{"formula": "perovskite YTiO3", "observed": "band gap 1.0 eV (perovskite, Mott insulator)", "xc": "PBE0", "calculated band-gap energy [eV]": 2.92}
{"formula": "jeppeite (K2Ti6O13)", "sg": "#12", "observed": "volume 12.73 Å³/atom (diffraction)", "xc": "DFT (PBE)", "atomic volume [A^3/atom]": 13.0}
{"formula": "zincblende CdS", "sg": "#216", "observed": "CdS (P63mc): longitudinal speed of sound 4.25 km/s (single crystal, low temperature, resonant Brillouin scattering), transverse speed of sound 1.8 km/s (300 K); CdS (wurtzite, P63mc): Debye temperature 215 K (calorimetric, low-temperature limit)", "xc": "r²SCAN+D4", "longitudinal sound speed [km/s]": 4.21, "transverse speed of sound [km/s]": 1.87, "θ_Debye [K]": 211}
{"formula": "spinel HgCr2S4", "xc": "rVV10", "formation energy from the elements [eV per atom]": -0.59}
{"formula": "orthorhombic Ag2SO4", "sg": "#70", "observed": "a = 5.82 Å (oF56, on the paper's own axes)", "xc": "revPBE", "lattice parameter a [angstrom]": 5.373, "cell length b [angstrom]": 11.988, "unit-cell edge length c [angstrom]": 15.082}
{"formula": "Magnéli phase Ti4O7", "observed": "volume 10.59 Å³/atom (diffraction)", "xc": "revPBE", "atomic volume [A^3/atom]": 11.0}
{"formula": "strontium calcium tungsten oxide Sr2CaWO6", "sg": "#14", "observed": "volume 13.84 Å³/atom (293 K, diffraction)", "xc": "BLYP", "atomic volume [A^3/atom]": 14.6}
{"formula": "lithium hydride LiH", "sg": "#225", "observed": "bulk modulus 33.7 GPa", "xc": "vdW-DF3-opt2", "bulk modulus B0 [GPa]": 35}
{"formula": "diaspore (AlO(OH))", "sg": "Pnma", "observed": "shear modulus 117.2 GPa (by Brillouin spectroscopy, on a single crystal)", "xc": "rev-vdW-DF2", "modulus of elasticity in shear (isotropic) [GPa]": 117, "isotropic modulus of elasticity E [GPa]": 279, "isotropic Poisson ratio ν": 0.196, "elastic constant C11 [GPa]": 330, "elastic constant C12 [GPa]": 89.3, "elastic constant C13 [GPa]": 76.6}
{"formula": "C15 HfV2", "sg": "#227", "observed": "a = 7.4 Å (C15 Laves, 298 K)", "xc": "revTPSS", "lattice parameter a [angstrom]": 7.243}
{"formula": "tetragonal BaO2", "xc": "DFT (PBE)", "calculated band-gap energy [eV]": 2.31}
{"formula": "Ni2TaAl", "sg": "Fm-3m", "observed": "a = 5.949 Å (Cu2MnAl type)", "xc": "DFT (PBEsol)", "lattice parameter a [angstrom]": 5.920}
{"formula": "KEuPSe4", "sg": "P21/m", "observed": "volume 29.30 Å³/atom (173 K, diffraction)", "xc": "rev-vdW-DF2", "atomic volume [A^3/atom]": 28.4}
{"formula": "L12 LuPt3", "sg": "#221", "observed": "a = 4.027 Å (X-ray powder diffraction)", "xc": "vdW-DF2", "lattice parameter a [angstrom]": 4.220}
{"formula": "potassium lead chloride KPb2Cl5", "sg": "#14", "observed": "volume 27.44 Å³/atom (diffraction)", "xc": "hybrid DFT (HSE06)", "remark": "it relaxed far from the starting structure", "atomic volume [A^3/atom]": 28.5}
{"formula": "TlAsS2", "sg": "P21/c", "observed": "band gap 1.8 eV (lorandite)", "xc": "r²SCAN, corrected for spin-orbit coupling", "calculated minimum direct band gap [eV]": 1.94}